{"formula": "BaNiF4", "sg": "Cmc21", "xc": "revPBE", "volume per atom [A^3/atom]": 16, "experiment": "volume = 14.59 Å³/atom (296 K, diffraction)"}